Within LDA, BiSbTe3 (R3m) (+2.25% shear strain between [11-20] and [1-100]) is found to have an E(ε) − E(0) of 1.647 meV per atom and a shear stress τ of 0.731 GPa.
tetragonal AgGa2LiS4 (I-42m) (+1.2% biaxial strain parallel to (001)) was studied in PBEsol+D3 (remark: doubtful: the differences between the cells may be largely numerical noise or rounding), where its electron effective mass m* equals 0.23 m_e.
Within LDA, hexagonal Fe3Ge2Sn (P-6m2) (in the ferromagnetic phase) (remark: doubtful: it includes the strain energy of another functional's geometry) is found to have a formation enthalpy of -0.03 eV/atom.
hexagonal AgSiY (P-62m) was studied in PBEsol, where its volume equals 19.3 Å³/atom.
Ba2FeNbO6 (P4/mmm) was studied in CHGNet 0.3.0 (machine-learned potential), where its bulk modulus equals 130 GPa.
tetragonal AlGa (P4/mmm) (under 2 GPa pressure) was studied in MACE-MPA-0 (machine-learned potential) (remark: without LO-TO splitting), where its ω_max(Γ) equals 235 1/cm.
Within PBEsol, monoclinic HfS2Se2Ti (C2) (at the lattice parameters of HfSnS2Se2) (remark: without LO-TO splitting) is found to have an ω_max(Γ) of 401 1/cm.
Within rVV10, trigonal BiGeS7Sb3 (P3m1) is found to have a calculated direct gap Eg,dir of 0.431 eV.
Within PBEsol, tetragonal FH3Na4 (P4/mmm) is found to have a lowest zone-center optical phonon frequency (negative if imaginary) of 100.7 1/cm.
K2NaYF6 (Fm-3m) was studied in PBE, where its volume equals 17.5 Å³/atom.
monoclinic BiNaO6Ti2 (C2/m) (-2% biaxial strain parallel to (100)) was studied in r2SCAN, where its volume equals 14.9 Å³/atom.
Within GFN1-xTB (tight binding), rhombohedral AlAs5Ga2In2 (R3m) (+2% biaxial strain parallel to (0001)) is found to have a volume of 25.1 Å³/atom.
monoclinic CdNi2Sr2 (C2/c) was studied in PBE, where its largest on-site spin moment equals 0.000 μ_B.
YNbO4 (P21) was studied in MACE-MPA-0 (machine-learned potential), where its volume equals 12.5 Å³/atom. Experimentally, YNbO4 (C2/c) has a volume of 12.36 Å³/atom (diffraction).
A sheet of WTe2 was studied in PBEsol (remark: without LO-TO splitting), where its ω_max(Γ) equals 247 1/cm.
cubic AlCoNi (F-43m) (-0.75% biaxial strain parallel to (001)) was studied in PBEsol, where its magnetization M equals 0.36 μB per atom.